full-Heusler Li2NaSb (Fm-3m) was studied in PBEsol (remark: without LO-TO splitting), where its highest optical phonon frequency at Γ equals 303 1/cm. rock-salt ScN (Fm-3m) (+3% biaxial strain in the (111) plane) was studied in PET-MAD-S 1.6 (machine-learned potential) (remark: without LO-TO splitting), where its highest optical phonon frequency at Γ equals 317 1/cm. In experiments on ScN (Fm-3m), the highest zone-centre phonon is 340.7 cm⁻¹ (film, spectroscopic ellipsometry). 2H-GaSb was studied in MACE-MPA-0 (machine-learned potential) (remark: without LO-TO splitting), where its highest optical phonon frequency at Γ equals 203 1/cm. Experiment gives GaSb (F-43m) a highest zone-centre phonon of 226 cm⁻¹ (by Raman scattering, on a bulk sample). CsCu₂I₃ (Cmcm, no. 63) was studied in PBE (remark: without LO-TO splitting), where its highest optical phonon frequency at Γ equals 144 1/cm.